Computed values

- BaSr2MgAg2 (I4mm): HISS calculated E_gap 0.0 eV
- half-Heusler LuNiSb (F-43m): PBEsol mean atomic volume 20 Å³/atom; vs experiment: volume 20.04 Å³/atom (diffraction)
- In₅AlP₄Sb₂ (P3m1), [1-100] axis strained uniaxially by -0.75%: GAM mean atomic volume 29 Å³/atom
- Bi₂In₂SO₅ (P1): r²SCAN+D3(BJ) (remark: doubtful: it includes the strain energy of another functional's geometry) ΔE_f -1.3 eV atom⁻¹
- CsRb₂Au₃Bi₂ (R-3m): optPBE-vdW mean atomic volume 36 Å³/atom
- NiCu (Pm-3m): r2SCAN net magnetic moment μ 0.1 μ_B/atom
- BeZn₂SeTeS (Cm): HSE06 mean atomic volume 22 Å³/atom
- BeZnSi₂As₄ (I-4): optB88-vdW directionally averaged hole effective mass (harmonic mean) 0.194 m₀
- BaHgF4 (P4/mmm): r2SCAN (remark: doubtful) directionally averaged hole effective mass (harmonic mean) 2.129 m₀
- Cu₂GaBS₄ (I-4): PBEsol longitudinal wave speed c_L in a polycrystal 6.215 km s⁻¹, aggregate shear-wave velocity V_S 3.328 km s⁻¹, Debye temperature Θ_D from the average sound velocity 439.6 K
- ordered Zr₀.₂₅Ti₀.₇₅S₂ (R-3m), at p = 6 GPa: GFN1-xTB (tight binding) mean atomic volume 17 Å³/atom
- Ti2FeIr2CuGa2 (P-4m2): MACE-MPA-0 (machine-learned potential) mean atomic volume 14 Å³/atom
- ordered Hg₀.₈Zn₀.₂Se (R3m): r2SCAN density 7.452 g/cc, average nearest-neighbor distance ⟨d_NN⟩ 2.605 Å, unit cell dimension a 4.291 Å, c 52.92 Å, ⟨d⟩ from the Hg site to its 4 NNs 2.661 Å
- Sc3IrGa2AlGe2 (Amm2): r2SCAN mean atomic volume 17 Å³/atom
- GeSbTe₃ (P2₁/m), at p = 0.5 GPa: r²SCAN+rVV10 (remark: without LO-TO splitting) ω_max(Γ) 190 cm^-1
- tetragonal Pt₂Si, (100) in-plane biaxial strain of -1.2%: HSE12 mean atomic volume 15 Å³/atom; vs experiment: unstrained Pt2Si (I4/mmm): volume 15.49 Å³/atom (diffraction)
- Ta₆NiPt₃ (Amm2), (100) in-plane biaxial strain of +1.5%: PET-OMat-S (machine-learned potential) elastic strain energy 8.566 meV per atom, mean in-plane stress σ_∥ (positive = tensile) 5.267 GPa
- V₂Ru₃Zn (P4/mmm), uniaxial [001] strain of -2.4%, laterally clamped: PBEsol min. optical phonon freq. at Γ (imag. as negative) 125.0 cm^-1
- Nb₂PtCu (C2/m): r2SCAN density 11.87 g/cc, average nearest-neighbor distance ⟨d_NN⟩ 2.772 Å, mean Cu–neighbor distance (12 nearest neighbors) 2.802 Å
- ScNiRhSi₂ (I-4m2): HSE06 calculated E_gap 0.0 eV
- Sr2SeH2 (P-3m1): optB88-vdW directionally averaged hole effective mass (harmonic mean) 0.556 m₀
- K₂CaZnF₆ (Fm-3m): DD-r²SCANH+SOC calculated minimum direct band gap 11.97 eV
- Ag₂CuZn (C2/m): PET-OMat-S (machine-learned potential) ΔE_f 0.0 eV atom⁻¹
- Ge3SnO8 (Pmmm): PBEsol min. optical phonon freq. at Γ (imag. as negative) 105.8 cm^-1, average κ_L at 300 K 22.01 W m-1 K-1, directionally averaged lattice thermal conductivity at 300 K without isotope scattering 22.78 W m-1 K-1
- SrLa₂S₂F₄ (I4/mmm), (001) in-plane biaxial strain of +0.5%: HSE06 unit cell dimension a 4.075 Å, c 19.70 Å, density 5.133 g/cc, average nearest-neighbor distance ⟨d_NN⟩ 2.610 Å, distance from sulfur to the closest atom in its first coordination shell 2.906 Å, longest center-to-vertex distance in the S coordination polyhedron 3.180 Å
- CdZn₂S₂Se (Imm2): r2SCAN ΔE_f -0.9 eV atom⁻¹
- Ti₃AlN₂ MAX phase: SevenNet-l3i5 (machine-learned potential) ΔE_f -1.4 eV atom⁻¹
- MoRhAl (Imm2), at the lattice parameters of MoRhCu: HSE06 density of states within about 0.2 eV of the Fermi energy 0.492 states/eV per atom, mean Fermi velocity ⟨v_F⟩ 4.835 10⁵ m/s
- As₃P (P-1): r²SCAN+D3(BJ) highest Gamma-point phonon wavenumber of the calculated cell 355.0 cm^-1, ΔH_mix from the Cmce end members P and As 22.77 meV per atom
- Li2CdSnSe4 (I-42m): MACE-MPA-0 (machine-learned potential) mean atomic volume 27 Å³/atom; vs experiment: Li2CdSnSe4 (Pna21): volume 25.80 Å³/atom (293 K, diffraction)
- Zr₂NbN (P6₃/mmc): HSEsol calculated E_gap 0.0 eV
- Cs₂KAuF₆ (Fm-3m), at the lattice parameters of Cs₂KCuF₆: HSE06 (remark: doubtful: a missing or small moment may come from starting with too little spin, or none) min. optical phonon freq. at Γ (imag. as negative) -2342 cm^-1